Calculated properties

In the lab, unstrained CdS (P63mc) shows an electron mass of 0.2 m_e (at Γ). When wurtzite CdS (P6₃mc, #186) (under biaxial strain of -2% in the (101̄0) plane) is calculated with rSCAN, the electron effective mass is 0.15 m_e.
We ran rSCAN on NaAlSiTe₄ (I4̄, #82) and found that its electron effective mass is 1.77 m_e.
When unstrained InGaZnO4 (R-3m) is measured, the electron mass is 0.2 m_e (Seebeck coefficient against carrier density). When InGaZnO₄ (R3m, #160) (under +4.5% shear between [112̄0] and [11̄00]) is calculated with DFT-r2SCAN, the electron effective mass is 0.22 m_e.
When Cs₂RbVOF₅ (I4mm, #107) is calculated with DFT-r2SCAN, the electron effective mass is 4.46 m_e.
When C₁₄H₉I (Pnma, #62) (at 1.5 GPa) is calculated with vdW-DF2 (remark: doubtful), the electron effective mass is 1.78 m_e.
When Cs₂Cu₂HfTe₄ (C222, #21) is calculated with DFT-r2SCAN (remark: doubtful), the electron effective mass is 0.69 m_e.
We ran DFT (LDA) on Sr₂Ta₂O₇ (Cmc2₁, #36) and found that its electron effective mass is 0.66 m_e.
When CsAlCl₂Br₂ (R3m, #160) is calculated with DFT-r2SCAN, the electron effective mass is 0.40 m_e.
When C5H3I2N (Fmm2) (at 1 GPa) is calculated with HSE06+D3, the electron effective mass is 0.78 m_e.
When LuHfNO₂ (Imma, #74) is calculated with vdW-DF-C09, the electron effective mass is 0.35 m_e.
We ran DFT-PBEsol on Sr2BiAsO2Te3 (Cm) (on the lattice of Sr2BiSbO2Te3) (remark: doubtful) and found that its electron effective mass is 0.33 m_e.
When SnMgO₂ (P2₁/m, #11) (cell parameters taken from SnCdO₂) is calculated with DFT-r2SCAN, the electron effective mass is 0.67 m_e.
We ran AK13 on In2Ga5P5Sb2 (R3m) and found that its electron effective mass is 0.21 m_e.
When hemusite (Cu₆SnMoS₈) is calculated with DFT-r2SCAN, the electron effective mass is 0.22 m_e.
We ran DFT-PBEsol on Pb₂Hf₇O₁₆ (R3̄, #148) and found that its electron effective mass is 0.78 m_e.
When SrCF (C2/m, #12) is calculated with DFT-r2SCAN, the electron effective mass is 0.87 m_e.
We ran DFT-HSE06 on GdLu5N6 (C2/m) (remark: doubtful) and found that its electron effective mass is 0.17 m_e.
We ran HSE03 on C₁₀H₄N₄S₄ (P2₁/c, #14) and found that its electron effective mass is 3.06 m_e.
When C₇H₇BrO₄ (P1̄, #2) is calculated with r²SCAN+D4 (remark: doubtful), the electron effective mass is 7.71 m_e.
We ran r²SCAN+D3(BJ) on C10H10Ru (Pnma) (+1.5% shear strain between [100] and [001]) and found that its electron effective mass is 1.35 m_e.
We ran rVV10 on C10H6B2F4N4 (C2/m) and found that its electron effective mass is 3.50 m_e.
When ScAl₃S₄F₄ (P3m1, #156) is calculated with rVV10, the electron effective mass is 0.99 m_e.
We ran HSE06+D3(BJ) on C10H4N2S2 (P21/c) (+1% biaxial strain in the (010) plane) and found that its electron effective mass is 2.38 m_e.
We ran rSCAN on Mg₂CdZnO₄ (P3m1, #156) (under biaxial strain of -1.2% in the (0001) plane) and found that its electron effective mass is 0.30 m_e.